Simulation summary

crystal; symmetry; functional; volume [Å³ per atom]; lab value
Rh₃Ta; No. 194; r2SCAN+SOC; 14; Rh3Ta (Pm-3m): volume = 14.38 Å³/atom (diffraction)
AlIn₂N₄Sc; No. 82; PET-OMat-S (machine-learned potential); 14; -
HgLi₂S₃SnTe; No. 8; HSE06; 25; -
AlCoCu; No. 107; PET-OMat-S (machine-learned potential); 12; -
Al₂Au₆Cu; No. 69; PET-OMat-S (machine-learned potential); 17; -
Ge₆MoTi₂; No. 21; LDA; 15; -
AlMg₂Pd₅; No. 55; PET-OMat-S (machine-learned potential); 15; -
ClI₂Li₂Tl; No. 121; PBEsol; 30; -